Computed values

Task: estimate the DFT-HSE06 result for monoclinic CsAu$_{2}$TaS$_{4}$ (space group No. 3).
Answer: calculated least direct gap 2.73 eV

Q: What does DFT-HSE06 give for Hf3GeO8 (space group Pca21)?
A: The calculated least direct gap is 5.29 eV, the density is 9.54 g/cm³ and the energy above competing phases is 46 meV/atom.

Q: What does DFT-HSE06 give for tetragonal Hg$_{2}$SnSe$_{4}$ (space group No. 82)?
A: The calculated least direct gap is 1.01 eV.

Q: What does DFT-HSE06 give for CrVO4-type InVO$_{4}$?
A: The calculated least direct gap is 4.71 eV.

Q: What does PBE+U give for double perovskite barium manganese tungstate (space group Fm-3m)?
A: The calculated least direct gap is 2.77 eV.

Q: What does DFT-HSE06 give for ZnTa2O6 (space group P42/mnm)?
A: The calculated least direct gap is 4.51 eV.
Experimentally, ZnTa2O6 (Pbcn) has a band gap of 4.36 eV.

Task: estimate the r2SCAN+U result for triclinic Ag$_{5}$NiCl$_{12}$ (space group No. 2).
Answer: calculated least direct gap 0.44 eV

Task: estimate the r2SCAN+rVV10 result for FeClF (space group Pmmn).
Answer: calculated least direct gap 1.11 eV

Q: What does DFT-HSE06 give for monoclinic In$_{2}$Se$_{2}$S (space group No. 8)?
A: The calculated least direct gap is 1.74 eV.

Task: estimate the DFT-HSE06 result for rhombohedral Hf$_{3}$TaO$_{4}$N$_{3}$ (space group No. 160).
Answer: calculated least direct gap 4.49 eV, density 8.22 g/cm³ and energy above competing phases 276 meV/atom

Task: estimate the HSEsol result for tetragonal Na$_{2}$GeN$_{2}$ (space group No. 122).
Answer: calculated least direct gap 3.22 eV and density 3.97 g/cm³

Task: estimate the DFT-HSE06 result for HgCdTe2 (space group I-42d).
Answer: calculated least direct gap 0.75 eV

Q: What does DFT-HSE06 give for monoclinic NaSi$_{2}$BO$_{6}$ (space group No. 5)?
A: The calculated least direct gap is 6.87 eV.

Task: estimate the r2SCAN0 result for orthorhombic BaCdF$_{4}$ (space group No. 36).
Answer: calculated least direct gap 7.53 eV, density 5.32 g/cm³ and energy above competing phases 35 meV/atom

Q: What does DFT-r2SCAN give for monoclinic PbScO(BO$_{3}$) (space group No. 11)?
A: The calculated least direct gap is 4.02 eV.

Task: estimate the DFT-HSE06 result for tetragonal Ag$_{2}$HgI$_{4}$ (space group No. 111).
Answer: calculated least direct gap 2.05 eV
Experiment gives Ag2HgI4 (I-4) a band gap of 2.45 eV (nanostructure, diffuse reflectance).